{"formula": "PtSSe", "sg": "P3m1, #156", "xc": "DFT-LDA", "average Fermi velocity [10⁵ m/s]": 3.561}
{"formula": "intermetallic NiAg3", "sg": "Pm-3m, #221", "xc": "r2SCAN meta-GGA", "average Fermi velocity [10⁵ m/s]": 5.250}
{"formula": "ZrN (zirconium nitride)", "sg": "P63/mmc, #194", "xc": "DFT-LDA", "remark": "doubtful", "average Fermi velocity [10⁵ m/s]": 4.832}
{"formula": "SnGe (tin germanide)", "sg": "P63/mmc, #194", "xc": "r2SCAN meta-GGA", "average Fermi velocity [10⁵ m/s]": 9.711}
{"formula": "intermetallic Al2Cu", "sg": "P-3m1, #164", "xc": "GGA-PBEsol", "remark": "doubtful", "average Fermi velocity [10⁵ m/s]": 9.273}
{"formula": "SnSb (tin antimonide)", "sg": "P4/mmm, #123", "xc": "GGA-PBE", "remark": "doubtful", "average Fermi velocity [10⁵ m/s]": 11.38}
{"formula": "L11 CuNi", "xc": "GGA-PBE", "average Fermi velocity [10⁵ m/s]": 3.339}
{"formula": "L12 In3Sc", "xc": "PW91", "remark": "doubtful", "average Fermi velocity [10⁵ m/s]": 5.794}
{"formula": "intermetallic PdAu2", "sg": "I4/mmm, #139", "xc": "GGA-PBE", "average Fermi velocity [10⁵ m/s]": 7.891}
{"formula": "intermetallic CoAgAl2", "sg": "P4/mmm, #123", "xc": "GGA-PBEsol", "remark": "doubtful", "average Fermi velocity [10⁵ m/s]": 5.836}
{"formula": "InAlNSb", "sg": "R3m", "xc": "GGA-PBE", "remark": "doubtful", "average Fermi velocity [10⁵ m/s]": 3.981}
{"formula": "B2 IrAl", "sg": "Pm-3m", "xc": "GGA-PBE", "average Fermi velocity [10⁵ m/s]": 3.955}
{"formula": "hcp Ir", "xc": "rSCAN", "remark": "doubtful", "average Fermi velocity [10⁵ m/s]": 5.385}
{"formula": "BaSi (barium silicide)", "sg": "Cmcm, #63", "xc": "GGA-PBE", "remark": "doubtful", "average Fermi velocity [10⁵ m/s]": 2.956}
{"formula": "NiAs-type PtBi", "sg": "P63/mmc", "xc": "GGA-PBEsol", "average Fermi velocity [10⁵ m/s]": 8.746}
{"formula": "L21 Co2SnTi", "xc": "r2SCAN meta-GGA", "average Fermi velocity [10⁵ m/s]": 4.513, "highest spin moment of any atom [Bohr magnetons]": 1.204, "observed": "ordered moment 1.03 μB (for Co, Moment per Co)"}
{"formula": "hcp Rh", "sg": "P63/mmc", "xc": "GGA-PBE", "remark": "doubtful", "average Fermi velocity [10⁵ m/s]": 3.885}
{"formula": "InGaNAs", "sg": "R3m", "xc": "r2SCAN meta-GGA", "remark": "doubtful", "average Fermi velocity [10⁵ m/s]": 3.565}
{"formula": "α-BiLi", "xc": "GGA-PBEsol", "average Fermi velocity [10⁵ m/s]": 13.76}
{"formula": "CdI2-type CoO2", "xc": "PBE+D3(BJ)", "average Fermi velocity [10⁵ m/s]": 1.520}
{"formula": "intermetallic TiCo2Be", "sg": "Fm-3m, #225", "xc": "GGA-PBEsol", "average Fermi velocity [10⁵ m/s]": 3.199}
{"formula": "intermetallic FePtNi2", "sg": "Pmmm, #47", "xc": "DFT-LDA", "average Fermi velocity [10⁵ m/s]": 2.506, "spin polarisation near the Fermi level [%]": -40.51, "G_Hill [GPa]": 92.39, "isotropic Young's modulus in the Voigt–Reuss–Hill (VRH) scheme [GPa]": 246.6, "highest spin moment of any atom [Bohr magnetons]": 2.645, "Voigt-Reuss-Hill Poisson ratio ν_VRH": 0.335}
{"formula": "D022 Al3V", "xc": "PW91", "average Fermi velocity [10⁵ m/s]": 2.110}
{"formula": "B2 AgLi", "xc": "PBE+D3", "remark": "doubtful", "average Fermi velocity [10⁵ m/s]": 8.979}
{"formula": "AgGaO2 (silver gallium oxide)", "sg": "P3m1, #156", "xc": "GGA-PBE", "average Fermi velocity [10⁵ m/s]": 1.338}
{"formula": "hexagonal close-packed Re", "xc": "DFT-LDA", "remark": "doubtful", "average Fermi velocity [10⁵ m/s]": 5.064}
{"formula": "Al2AsSb", "sg": "Cm, #8", "xc": "DFT-LDA", "remark": "doubtful", "average Fermi velocity [10⁵ m/s]": 9.344}
{"formula": "intermetallic PdAu", "sg": "R-3m, #166", "xc": "GGA-PBE", "average Fermi velocity [10⁵ m/s]": 5.155}
{"formula": "anti-CdI2-type CTa2", "xc": "GGA-PBE", "remark": "doubtful", "average Fermi velocity [10⁵ m/s]": 4.083}
{"formula": "hcp Co", "sg": "P63/mmc", "xc": "GGA-PBE", "remark": "doubtful", "average Fermi velocity [10⁵ m/s]": 3.341}
{"formula": "B2 CoHf", "sg": "Pm-3m, #221", "xc": "r2SCAN meta-GGA", "remark": "not the ground state", "average Fermi velocity [10⁵ m/s]": 5.807}
{"formula": "hcp Cd", "sg": "P63/mmc, #194", "xc": "GGA-PBEsol", "remark": "doubtful", "average Fermi velocity [10⁵ m/s]": 12.21}